DFT results

Crystal	Space group	System	Theory	Remark	Result	lab value
andalusite (Al2SiO5)	-	Zn on the Al site (Zn_Al) (6-fold site), 1 in 8	r2SCAN	-	calculated widest gap near the Fermi level 4.888 eV; calculated gap between filled and empty levels 0.149 eV	undoped Al2SiO5 (andalusite, Pnnm): band gap = 9.2 eV (300 K, normal-incidence specular reflectance)
ThTi2O6 (thorium titanate)	C2/c, No. 15	neutral Th interstitial (Th_i), 36-atom cell	r2SCAN	-	calculated widest gap near the Fermi level 2.923 eV; calculated gap between filled and empty levels 0.341 eV	-
ZnCd3S4	P-43m, No. 215	neutral Cd interstitial (Cd_i), 32-atom cell	LDA	-	calculated widest gap near the Fermi level 0.889 eV; calculated gap between filled and empty levels 0.889 eV	-
Hf3S5Se	P3m1, No. 156	-	HSE06@PBE	-	calculated widest gap near the Fermi level 1.409 eV; calculated gap between filled and empty levels 1.409 eV	Hf3S5Se (alloy, P-3m1): band gap = 1.73 eV (300 K, optical absorption edge)
HfZrO4 (hafnium zirconate)	P-4m2, No. 115	neutral Zr vacancy defect (Vac_Zr), 24-atom cell	PBE	-	calculated widest gap near the Fermi level 3.274 eV; calculated gap between filled and empty levels 0.140 eV	-
wurtzite MgTe	P63mc	-	HSE06@PBE	-	calculated widest gap near the Fermi level 3.333 eV; calculated gap between filled and empty levels 3.333 eV	band gap = 3.49 eV (β, wurtzite, direct)
willemite-II trisilicon tetranitride	-	C on the N site (C_N), 1 in 16	PBE	-	calculated widest gap near the Fermi level 2.447 eV; calculated gap between filled and empty levels 0.870 eV	undoped Si3N4 (amorphous): band gap = 5.0 eV (298 K)
ScAlN2	R-3m	-	LDA	-	calculated widest gap near the Fermi level 0.630 eV; calculated gap between filled and empty levels 0.630 eV	-
8H-SiC	P63mc	-	PBEsol	-	calculated widest gap near the Fermi level 1.669 eV; calculated gap between filled and empty levels 1.669 eV	band gap = 2.86 eV (8H, indirect, exciton gap)
ZnGaPS	R3m, No. 160	As on the S site (As_S), 1 in 7	vdW-DF2	-	calculated widest gap near the Fermi level 1.855 eV; calculated gap between filled and empty levels 0.000 eV	-
Sn4S5Se3	P3m1	-	PBE0	-	calculated widest gap near the Fermi level 1.649 eV; calculated gap between filled and empty levels 1.649 eV	SnS1.25Se0.75 (alloy, P-3m1): optical gap = 1.71 eV (300 K, piezoreflectance)
HfZr3O8	Amm2, No. 38	neutral Zr vacancy defect (Vac_Zr) (site 1 of 2), 24-atom cell	WC	-	calculated widest gap near the Fermi level 3.001 eV; calculated gap between filled and empty levels 0.149 eV	-
BaSrZrGeO6	F-43m, No. 216	neutral Sr on the Ba site (Sr_Ba), 40-atom cell	LDA	-	calculated widest gap near the Fermi level 4.042 eV; calculated gap between filled and empty levels 4.042 eV	-
Rb3Cr2Cl9	P63/mmc	neutral Cl vacancy (5-fold site), 28-atom cell	LDA	doubtful	calculated widest gap near the Fermi level 0.392 eV	-
SnSi3	P-3m1, No. 164	neutral Si on the Sn site (Si_Sn), 32-atom cell	HSE06	-	calculated widest gap near the Fermi level 0.564 eV; calculated gap between filled and empty levels 0.564 eV	-
LiCl (lithium chloride)	Immm, No. 71	under +1.6% of biaxial strain in the (110) plane	PBE0@PBE	-	calculated widest gap near the Fermi level 8.439 eV; calculated gap between filled and empty levels 8.439 eV	unstrained LiCl (Fm-3m): band gap = 9.5 eV (approximate, exciton absorption not clearly separated, optical absorption)
InAlGaN3	Pmm2, No. 25	neutral In vacancy defect (Vac_In) (site 2 of 2), 24-atom cell	HSE06@PBE	doubtful	calculated widest gap near the Fermi level 0.789 eV	-
Y2O3 (yttrium(III) oxide)	R-3c, No. 167	neutral O vacancy defect (Vac_O), 30-atom cell	HSE06@PBE	-	calculated widest gap near the Fermi level 3.661 eV; calculated gap between filled and empty levels 2.041 eV	undoped Y2O3 (Ia-3): band gap = 5.6 eV (approximate value)
AlNbO4	Pnc2	-	LDA	-	calculated widest gap near the Fermi level 3.104 eV; calculated gap between filled and empty levels 3.104 eV	-
Ga2SeS	P63mc, No. 186	under -1.5% of biaxial strain in the (0001) plane	PBE+D3(BJ)	-	calculated widest gap near the Fermi level 1.419 eV; calculated gap between filled and empty levels 1.419 eV	-
Cd5HgS5Se	P31m, No. 157	-	r2SCAN	-	calculated widest gap near the Fermi level 1.182 eV; calculated gap between filled and empty levels 1.182 eV	-
Cu2O (dicopper oxide)	Pn-3m, No. 224	Cl on the O site (Cl_O), 1 in 8	RPBE	-	calculated widest gap near the Fermi level 0.427 eV; calculated gap between filled and empty levels 0.000 eV	undoped Cu2O (Pn-3m): band gap = 2.1 eV (298 K)
α-lithia	-	neutral Li vacancy defect (Vac_Li), 48-atom cell	PBE0	-	calculated widest gap near the Fermi level 6.668 eV; calculated gap between filled and empty levels 0.000 eV; net spin moment of the cell 1 μB; largest spin moment on one atom 0.102 μB	undoped Li2O (Fm-3m): band gap = 8.0 eV (single crystal)
Mg2SiO4	Fd-3m	neutral Mg vacancy, 56-atom cell	LDA	-	calculated widest gap near the Fermi level 4.490 eV; calculated gap between filled and empty levels 0.000 eV	undoped Mg2SiO4 (forsterite, olivine, Pnma): band gap = 8.8 eV (approximate)
ScGaN2	R-3m	-	HSE06	-	calculated widest gap near the Fermi level 2.647 eV; calculated gap between filled and empty levels 2.647 eV	-
Sc2AlN3	P21/m, No. 11	-	HSE06	-	calculated widest gap near the Fermi level 1.443 eV; calculated gap between filled and empty levels 1.443 eV	-
TiSiO4 (titanium orthosilicate)	P21, No. 4	N on the O site (N_O) (site 3 of 4), 4.17% N	HSE03	-	calculated widest gap near the Fermi level 2.501 eV; calculated gap between filled and empty levels 2.079 eV; net spin moment of the cell 1 μB; largest spin moment on one atom 0.543 μB	-
LaLiOS	P4/nmm, No. 129	Hf on the La site (Hf_La), 25% Hf	PBE0	-	calculated widest gap near the Fermi level 2.860 eV; calculated gap between filled and empty levels 0.000 eV	-
GeSi3O8	Cmmm, No. 65	-	PW91	-	calculated widest gap near the Fermi level 3.928 eV; calculated gap between filled and empty levels 3.928 eV	-
AgInS2 (AIS)	Fdd2, No. 43	Zn on the Ag site (Zn_Ag), under -1% of biaxial strain in the (110) plane, 1 in 8	LDA	-	calculated widest gap near the Fermi level 0.296 eV; calculated gap between filled and empty levels 0.000 eV	undoped AgInS2 (tetragonal chalcopyrite-type): band gap = 1.87 eV
AuBr (gold monobromide)	Fddd, No. 70	S on the Br site (S_Br), under +2% of biaxial strain in the (110) plane, 6.25% S	PBE	-	calculated widest gap near the Fermi level 1.632 eV; calculated gap between filled and empty levels 0.325 eV	-
Hf2GeSiO8	I-4, No. 82	-	r2SCAN	-	calculated widest gap near the Fermi level 5.188 eV; calculated gap between filled and empty levels 5.188 eV	-